Calculated properties

Crystal  Space group  Case  experiment  Functional  Result
TaNbCN  P-6  +2% uniaxial strain along [0001]  -  DFT (PBE)  near-Fermi-level density of states (DOS, window half-width ≈ 0.4 eV) 0.350 states/eV per atom; ΔE vs. the undeformed cell 7.558 meV/atom; tension-positive uniaxial stress 10.35 GPa
cubic barium metastannate  -  -  volume 13.87 Å³/atom (diffraction)  DFT (PBEsol)  mean atomic volume 14.0 A^3/atom
Ca$_{6}$As$_{3}$Br$_{2}$Cl  #157  -  -  PBE0@PBE  calculated E$_{g}$^dir 3.125 eV
AlB$_{3}$N$_{4}$  #25  at a pressure of 4.5 GPa  -  B3LYP  calculated electronic band gap 4.23 eV